First-principles data

CdZnSe2 (R3m, rhombohedral), biaxially strained by +2% in the (0001) plane by HSE06@PBE -> calculated bandgap energy 1.67 eV [measured: unstrained CdZnSe2 (alloy, F-43m): band gap 2.1 eV (experimental value quoted from Adachi's 2009 compilation)]
ScVAlAs (Pm, monoclinic), applied [100]–[010] shear of +1.12% by PBEsol -> calculated bandgap energy 0.00 eV
SnO (Pmn21, orthorhombic), at a pressure of 1 GPa by GW (G₀W₀@PBE) -> calculated bandgap energy 2.03 eV [measured: SnO (P4/nmm) at ambient pressure: band gap 0.7 eV (indirect, approximate)]
Na2SnMoO6 (R-3) by PBEsol -> calculated bandgap energy 2.33 eV
β-HgS (F-43m), on the lattice of CdS by PBE -> calculated bandgap energy 0.00 eV [measured: HgS (F-43m): optical gap 0.54 eV (film, absorption edge from transmission and reflection)]
WCrO4 (Cmmm, orthorhombic), +0.5% uniaxial strain parallel to [001] by PBE -> calculated bandgap energy 0.00 eV
LaAlH6 (R-3m, rhombohedral), biaxially strained by +1% in the (0001) plane by PBEsol -> calculated bandgap energy 2.27 eV
4H-SiC (P63mc, hexagonal), +2.4% axial strain along [1-100] at fixed cross-section by GW (G₀W₀@PBE) -> calculated bandgap energy 2.94 eV [measured: unstrained SiC (4H, P63mc): band gap 3.2 eV (298 K)]
SnSi7C8 (R3m, rhombohedral) by GFN1-xTB (tight binding) -> calculated bandgap energy 1.69 eV
RbGaH4 (I-4m2, tetragonal) by PBE+D3 -> calculated bandgap energy 3.86 eV
MgCu3S3Se (Pm, monoclinic) by PBE -> calculated bandgap energy 0.00 eV
HfTa2C3 (P-3m1, trigonal), biaxially strained by -3.6% in the (0001) plane by AM05 -> calculated bandgap energy 0.00 eV
beta-Y2Si2O7, +1% uniaxial strain parallel to [001] by HSE06 -> calculated bandgap energy 6.56 eV
BaAgBi (P63/mmc), at 1 GPa by HSE06 -> calculated bandgap energy 0.00 eV
cubic BaTiO3, -1.2% uniaxial strain parallel to [111] by GW (G₀W₀@PBE) -> calculated bandgap energy 3.08 eV [measured: unstrained BaTiO3 (Pm-3m): band gap 3.41 eV (thermal gap from high-temperature equilibrium conductivity (above 600 C), conductivity minimum vs PO2)]
Hf2Pd (I4/mmm, tetragonal) by PBE -> calculated bandgap energy 0.00 eV